Calculated properties

According to DFT-r2SCAN, Sr2Nb5O9 (P4/mmm) has a G of 109 GPa and an elastic modulus (E) of 277 GPa.
According to DFT-r2SCAN, V5As3 (P6_3/mcm) has a G of 72 GPa and an elastic modulus (E) of 181 GPa.
At the r²SCAN+rVV10 level, ZrIrBi (F-43m) shows a G of 64 GPa and an elastic modulus (E) of 169 GPa.
According to DFT-r2SCAN, Ba2SiS4 (Pnma) has a G of 16 GPa and an elastic modulus (E) of 43 GPa.
At the DFT-r2SCAN level, ringwoodite (Mg2SiO4) shows a G of 129 GPa and an elastic modulus (E) of 316 GPa. In the lab, it shows a shear modulus of 119 GPa (single crystal, Brillouin scattering). In the lab, Mg2SiO4 (orthorhombic, Pnma) shows a Young's modulus of 201 GPa (polycrystal, 293 K).
At the DFT-r2SCAN level, MnFe2Co (I4/mmm) shows a G of 85 GPa and an elastic modulus (E) of 216 GPa.
According to DFT-r2SCAN, Ca3MgO4 (Cmmm) has a G of 84 GPa and an elastic modulus (E) of 205 GPa.
At the DFT-PBEsol level, La2Rh6B (Fm-3m) shows a G of 67 GPa and an elastic modulus (E) of 178 GPa.
At the DFT-r2SCAN level, DyZnAl (P6_3/mmc) shows a G of 60 GPa and an elastic modulus (E) of 143 GPa.
At the DFT-r2SCAN level, Mn2VGa (Fm-3m) shows a G of 67 GPa and an elastic modulus (E) of 165 GPa.
According to DFT-r2SCAN, Nb2CS MAX phase has a G of 98 GPa and an elastic modulus (E) of 252 GPa.
At the DFT-r2SCAN level, Zr5TiN6 (P63/mcm) shows a G of 174 GPa and an elastic modulus (E) of 428 GPa.
According to DFT-r2SCAN, Ni6AlGe (P4/mmm) has a G of 104 GPa and an elastic modulus (E) of 268 GPa.
According to DFT-r2SCAN, Sc2V2C3 (C2/m) has a G of 128 GPa and an elastic modulus (E) of 308 GPa.
According to r²SCAN+rVV10, Na3GdCl6 (R-3) has a G of 11 GPa and an elastic modulus (E) of 28 GPa.
According to r²SCAN+U+rVV10, CoC4H2O4·3H2O (P-1) has a G of 14 GPa and an elastic modulus (E) of 37 GPa.
According to r²SCAN+rVV10, BiIn2Se4I (Pnma) has a G of 14 GPa and an elastic modulus (E) of 35 GPa.
According to DFT-r2SCAN, Ba2NBr (R-3m) has a G of 19 GPa and an elastic modulus (E) of 49 GPa.
According to DFT-r2SCAN, Ti4MoC4 (I4/m) has a G of 154 GPa and an elastic modulus (E) of 379 GPa.